Simulation summary

When NaInSe<sub>2</sub> (sodium indium selenide) in I-42d, tetragonal (keeping the NaInS<sub>2</sub> lattice) is calculated with r²SCAN, the calculated energy band gap is 2.27 eV.
When AsBe<sub>2</sub>Ge<sub>2</sub>P<sub>3</sub> in C2, monoclinic is calculated with WC, the conduction-band effective mass is 0.35 m_e.
When Hg<sub>2</sub>SSe<sub>2</sub>Zn in P3m1, trigonal is calculated with HSE, the DOS within ~0.2 eV of E<sub>F</sub> is 0.299 states/eV per atom.
We ran SevenNet-l3i5+D3(BJ) (machine-learned potential) on AgO<sub>5</sub>Se<sub>2</sub> in C2/c, monoclinic (ε<sub>biax</sub> = -3% in the (001) plane) and found that its average volume per atom is 15.2 Å³/atom.
We ran GGA-PBEsol on Mn3Fe3Pt2Ni2 in P4mm (at 3 GPa) and found that its volume change is -1.526 %.
We ran SCAN+rVV10 on Sc<sub>2</sub>HfAs<sub>3</sub> (scandium hafnium arsenide) in I4/mmm, tetragonal and found that its DOS within ~0.2 eV of E<sub>F</sub> is 0.259 states/eV per atom.
When Z-phase CrNTa is calculated with HSE12, the DOS within ~0.2 eV of E<sub>F</sub> is 0.227 states/eV per atom.
When B<sub>2</sub>GeIr<sub>2</sub> in I4/mmm, tetragonal is calculated with r²SCAN, the DOS within ~0.2 eV of E<sub>F</sub> is 0.335 states/eV per atom.
We ran HSE on tellurium (Te) in Pm-3m, cubic and found that its incompressibility is 59 GPa. Experiment gives Te (P3221) a bulk modulus of 19 GPa.
When Zr<sub>3</sub>TaIn<sub>2</sub>C<sub>2</sub> (zirconium tantalum indium carbide) in P3m1, trigonal is calculated with r²SCAN, the DOS within ~0.2 eV of E<sub>F</sub> is 0.333 states/eV per atom, the Hill shear modulus is 89.21 GPa, the modulus of elasticity (Hill average) is 219.7 GPa, the c<sub>11</sub> is 251.5 GPa, the c<sub>12</sub> is 61.82 GPa and the c<sub>13</sub> is 90.05 GPa.
We ran SevenNet-l3i5 (machine-learned potential) on wurtz-stannite CdCu<sub>2</sub>S<sub>4</sub>Si (ε<sub>biax</sub> = -0.75% in the (010) plane) and found that its strain energy per atom is 0.772 meV atom⁻¹ and its average in-plane normal stress (+ tensile, − compressive) is -0.844 GPa.
We ran r²SCAN on Ag2SnSiTe4 in C2 (remark: doubtful: it includes the strain energy of another functional's geometry) and found that its energy difference ΔE with respect to the Fmm2 ordered configuration is 57.82 meV atom⁻¹.
We ran r²SCAN on Tl5Br4I in C2/m (+3% biaxial strain in the (001) plane, other dimensions held) (remark: doubtful) and found that its conduction-band effective mass is 0.35 m_e.
We ran rSCAN on Hf3Pt4Ge4 in Immm and found that its calculated energy band gap is 0.00 eV.
We ran GGA-PBEsol on ScBi2FeO6 in R-3 (on the lattice of TiBi2FeO6) (remark: doubtful: the cells may be in different spin or electronic states, so their differences needn't come from the stated change) and found that its net spin moment is 0.10 μB/atom.
When AsBGaSb in Pmm2, orthorhombic is calculated with DFT-LDA, the DOS within ~0.2 eV of E<sub>F</sub> is 0.048 states/eV per atom.
When Co2AgAl in P4/mmm is calculated with GGA-PBEsol, the average volume per atom is 12.6 Å³/atom.
We ran r2SCAN+D3(BJ) on Br<sub>3</sub>I in P-1, triclinic (external pressure of 1 GPa) and found that its average volume per atom is 32.4 Å³/atom.
We ran HISS on the Co-Zn-Sn compound Co<sub>2</sub>ZnSn<sub>4</sub> in R-3m, rhombohedral and found that its DOS within ~0.2 eV of E<sub>F</sub> is 0.323 states/eV per atom.
We ran DFT-LDA on RhPdNi<sub>2</sub>Ge<sub>2</sub> (rhodium palladium nickel germanide) in P4mm, tetragonal (+1.5% uniaxial strain parallel to [100]) and found that its DOS within ~0.2 eV of E<sub>F</sub> is 0.405 states/eV per atom.
When the Ca-La-Al-Sn compound CaLaAlSn in Amm2, orthorhombic is calculated with SG4, the average volume per atom is 29.2 Å³/atom.
When S<sub>4</sub>SnTe<sub>2</sub>Zr<sub>2</sub> in Cm, monoclinic is calculated with r2SCAN+rVV10, the mean radius of the first coordination shell around the zirconium site is 2.685 angstrom.
When the Rh-Ni-Ag-In compound RhNiAgIn<sub>3</sub> in Amm2, orthorhombic is calculated with MACE-MPA-0 (machine-learned potential) (remark: without LO-TO splitting), the maximum zone-center phonon frequency (no LO-TO splitting) is 177 cm^-1.
We ran TASK on LiPbBr3 in Pm-3m and found that its hole effective mass (harmonic mean over directions) is 0.176 m_e.